Calculated properties

formula, symmetry, system, measured, method, remark, result
Ta2Ti2CN, Imm2, -, -, HSE12s, -, D(E) averaged from about 0.2 eV below to about 0.2 eV above E_F 0.366 states/eV per atom
SnC, P42/mnm, +1% uniaxial strain along [001], -, r2SCAN, -, strain energy 1.312 meV atom⁻¹; σ_uniaxial (tensile > 0) 2.485 GPa
NaBC, P-6m2, -, -, PBEsol, -, lattice parameter along the a axis 2.807 Å; lattice constant c 4.163 Å; D_calc 2.678 g/cm3; mean nearest-neighbor separation 1.960 Å
LuSeCl, F-43m, -, -, HSE06, -, atomic volume 24.7 A^3/atom
tetragonal LaNa2Ba, P4/mmm, -, -, PBEsol, doubtful, mean Fermi speed 2.535 10⁵ m/s
orthorhombic GaMo, Cmcm, -, -, r2SCAN, -, atomic volume 15.0 A^3/atom
orthorhombic Sn6PtPdSr2, Amm2, -, -, optB86b-vdW, -, D(E) averaged from about 0.4 eV below to about 0.4 eV above E_F 0.356 states/eV per atom
orthorhombic Ge2N2O, Cmc21, -, volume = 13.68 Å³/atom (diffraction), optB86b-vdW, -, atomic volume 13.8 A^3/atom
monoclinic CdBe3Se2Te2, C2, -, -, r2SCAN, -, ΔH_f -0.63 eV per atom
Sc3Si2, P4/mbm, -, -, HISS, -, D(E) averaged from about 0.2 eV below to about 0.2 eV above E_F 0.668 states/eV per atom
HfMo2O8, P-3m1, -1.2% biaxial strain in the (0001) plane, -, vdW-DF2, -, frequency of the lowest Γ-point optical mode (negative values denote imaginary frequencies) 37.36 1/cm
monoclinic NbTa3CN3, Pm, -, -, PBEsol+DMFT, -, long-time d-shell moment in the paramagnet (maximum over sites) 0.063 μB; largest equal-time local magnetic moment of any d shell 1.604 μB; quasiparticle mass enhancement factor m*/m_b 1.022